DFT results

copper diselenite in Pbcn by r2SCAN+U → V/N 13.2 Å^3/atom [experiment: CuSe2O5 (C2/c): volume = 13.97 Å³/atom (292 K, diffraction)]
LaCoRhGa2 in P21/m by r2SCAN → V/N 18.0 Å^3/atom
RuRhPt2 in R3m by r2SCAN → V/N 14.5 Å^3/atom
SrPdTl2 in Cmcm by r2SCAN → V/N 25.8 Å^3/atom [experiment: volume = 25.20 Å³/atom (273 K, diffraction)]
Rb2K2O(NO2)2 in Immm by r2SCAN → V/N 20.6 Å^3/atom
Cs3CeU2S6 in C2/m by r2SCAN+rVV10 → V/N 30.8 Å^3/atom
ScCu4Zn2 in I4/mmm by r2SCAN → V/N 13.6 Å^3/atom
RbAl2F7 in P2/m by r2SCAN → V/N 14.0 Å^3/atom
BaPt2Bi2 in P21/m by r2SCAN+rVV10 → V/N 26.0 Å^3/atom
Na2BaOsO5 in Immm by r2SCAN → V/N 13.8 Å^3/atom
Rb6Au3ICl2 in C2/m by r2SCAN+rVV10 → V/N 39.9 Å^3/atom
K2LiFeH6 in P-3m1 by r2SCAN → V/N 13.1 Å^3/atom
Tb3Ag3Ga8 in Immm by r2SCAN → V/N 18.8 Å^3/atom
SrAgZnSi2 in I-4m2 by r2SCAN → V/N 19.6 Å^3/atom
Ti5AuAl2 in I4/mmm by r2SCAN → V/N 16.6 Å^3/atom
Hf2Ni5Cu2 in C2/m by r2SCAN → V/N 12.7 Å^3/atom